Calculated properties

[r²SCAN] GdHg2F8 [I-42m]: cell volume per atom = 15 Å^3/atom
[r²SCAN] RbTiH₄ [P4/mmm]: cell volume per atom = 14 Å^3/atom
[r²SCAN+rVV10] RbLuSe₂ [R-3m]: cell volume per atom = 29 Å^3/atom [observed: volume 29.06 Å³/atom (153 K, diffraction)]
[r²SCAN+U] NiCoGeO₄ [Imma]: cell volume per atom = 10 Å^3/atom
[PBE] Li₇Sc₂Zn₃ [P4/mmm]: cell volume per atom = 19 Å^3/atom
[r²SCAN+rVV10] BaSe₁₁O₂₃ [Pc]: cell volume per atom = 15 Å^3/atom
[r²SCAN] LiBeOF [P-3m1]: cell volume per atom = 7 Å^3/atom
[r²SCAN] BiAs2Te3I3 [P31m]: cell volume per atom = 37 Å^3/atom
[r²SCAN] LiLa₂AsO₆ [R-3]: cell volume per atom = 11 Å^3/atom
[r²SCAN] TiCoAl₂ [Cmcm]: cell volume per atom = 14 Å^3/atom
[r²SCAN+U] Ca₂Cr₅O₁₀ [C2/m]: cell volume per atom = 12 Å^3/atom
[r²SCAN] K₈Cu₃O₈ [P-1]: cell volume per atom = 16 Å^3/atom